r²SCAN+rVV10 gives Sr$_2$Ni$_3$ intermetallic [Cmce, no. 64] a ΔE$_f$ of 0.05 eV per atom.

PET-OMat-S (machine-learned potential) gives titanium chromium nitride (TiCrN) [P4/nmm, no. 129] a ΔE$_f$ of -1.15 eV per atom.

DFT-PBEsol predicts that Ag$_5$In$_4$ intermetallic [P$\bar{1}$, no. 2] has a ΔE$_f$ of -0.01 eV per atom.

GAM gives RhAu2Zn3 [P4/mmm] (remark: doubtful: it includes the strain energy of another functional's geometry) a ΔE$_f$ of -0.27 eV per atom.

DFT-PBEsol gives cobalt silicide (CoSi) [C2/m, no. 12] a ΔE$_f$ of -0.59 eV per atom. Experimentally, CoSi (P213) has a formation enthalpy of -95 kJ/mol (give or take 0.021, at 298 K, by Knudsen effusion mass spectrometry).

DFT (r2SCAN) predicts that palladium nickel sulfide (Pd$_3$NiS$_4$) [P4$_2$/m, no. 84] has a ΔE$_f$ of -0.50 eV per atom.

DFT-PBEsol gives ordered Ga$_{0.6}$Al$_{0.4}$As [C2/m, no. 12] a ΔE$_f$ of -0.12 eV per atom.

SCAN+rVV10 gives palladium tin selenide (PdSnSe$_4$) [C2/m, no. 12] a ΔE$_f$ of -0.35 eV per atom.